Simulation summary

Q: What does r2SCAN give for SC16 gallium arsenide (-1.5% uniaxial deformation along [111])?
A: The average volume per atom is 20.9 Å^3/atom.
Measurements on unstrained GaAs (F-43m) find a volume of 22.59 Å³/atom (diffraction).

Q: What does optB86b-vdW give for MgHfNi4 in F-43m (-1.2% biaxial strain in the (001) plane)?
A: The average volume per atom is 12.9 Å^3/atom.

Q: What does PBEsol give for Mg₃LiCu₂ in No. 123?
A: The average volume per atom is 16.4 Å^3/atom.

Q: What does PBEsol give for VCu7 in Fm-3m?
A: The average volume per atom is 11.8 Å^3/atom.

Task: estimate the PBEsol result for Al₅As₄Bi in No. 82.
Answer: average volume per atom 24.5 Å^3/atom

Q: What does MACE-MPA-0 (machine-learned potential) give for CdTiP2O8 in C2/m?
A: The average volume per atom is 13.0 Å^3/atom.

Task: estimate the PBEsol result for Sn₈GePb₇ in No. 81.
Answer: average volume per atom 36.8 Å^3/atom

Q: What does PBEsol give for La₃LuCo₄Sn₂ in No. 38?
A: The average volume per atom is 20.2 Å^3/atom.

Q: What does HSEsol give for Ta2TiSi3C6 in P3m1 (+3% biaxial strain in the (11-20) plane)?
A: The average volume per atom is 12.3 Å^3/atom.

Q: What does PBEsol give for La2Pt3Cd3 in Amm2?
A: The average volume per atom is 22.0 Å^3/atom.

Task: estimate the PBEsol result for Zn₂Ga₃AlO₈ in No. 166.
Answer: average volume per atom 10.2 Å^3/atom

Q: What does PBEsol give for Sc₃Pd₂Al₄ in No. 174?
A: The average volume per atom is 17.5 Å^3/atom.

Task: estimate the r2SCAN result for Hf₃Sb₄ in No. 139.
Answer: average volume per atom 23.1 Å^3/atom

Q: What does MACE-MPA-0 (machine-learned potential) give for Mg3Sn3Se2Te4 in C2/m (+2% uniaxial strain along [001])?
A: The average volume per atom is 28.6 Å^3/atom.

Task: estimate the r2SCAN+SOC result for Mg5Cd in Amm2.
Answer: average volume per atom 21.9 Å^3/atom

Q: What does SevenNet-0 (machine-learned potential) give for BiInTeSe in R3m (remark: doubtful: it relaxed to a cell whose proportions differ from the given one's by over 8%)?
A: The average volume per atom is 33.1 Å^3/atom.

Q: What does r2SCAN give for Ge3PbC4 in Pm?
A: The average volume per atom is 15.2 Å^3/atom.

Task: estimate the r2SCAN+D3(BJ) result for BaSrNH in P63mc.
Answer: average volume per atom 21.7 Å^3/atom

Q: What does r2SCAN give for Cu₄In₃Bi in No. 15?
A: The average volume per atom is 19.1 Å^3/atom.

Task: estimate the HSE06 result for Ga4Al3In3P4Sb6 in Cm (at 6 GPa).
Answer: average volume per atom 24.8 Å^3/atom

Q: What does r2SCAN give for Mg₂SnSiN₄ in No. 82 (biaxial ε_∥ = -1.5%, (001) plane)?
A: The average volume per atom is 12.0 Å^3/atom.

Task: estimate the r2SCAN result for Sr₄GaSi₃ in No. 25.
Answer: average volume per atom 28.6 Å^3/atom

Task: estimate the OFR2 result for CeNi in No. 63.
Answer: average volume per atom 19.4 Å^3/atom

Task: estimate the PBEsol result for Mg2AgAu3Zn10 in Cm.
Answer: average volume per atom 15.7 Å^3/atom

Task: estimate the PBEsol result for Zn₂Hg₃S₂Te₃ in No. 8.
Answer: average volume per atom 27.8 Å^3/atom

Q: What does PBEsol0 give for BaCaF₂ in No. 166?
A: The average volume per atom is 25.5 Å^3/atom.

Q: What does MACE-MPA-0 (machine-learned potential) give for Ca₃PbSn₂O₉ in No. 164?
A: The average volume per atom is 14.3 Å^3/atom.

Task: estimate the EAM (force field) result for MoPd3 in P63/mmc.
Answer: average volume per atom 15.6 Å^3/atom

Task: estimate the r2SCAN result for Co₂AgCuAl₆ in No. 156.
Answer: average volume per atom 14.6 Å^3/atom

Q: What does PBEsol give for Ti3Ni3Si2Ge in P-6?
A: The average volume per atom is 13.0 Å^3/atom.

Q: What does HSE06 give for V₂CoNi₂Si₄ in No. 156 (remark: doubtful)?
A: The average volume per atom is 13.3 Å^3/atom.

Q: What does HSE12 give for HfZr₃Mo₂Si₄ in No. 38 (biaxial ε_∥ = -1%, (001) plane)?
A: The average volume per atom is 16.6 Å^3/atom.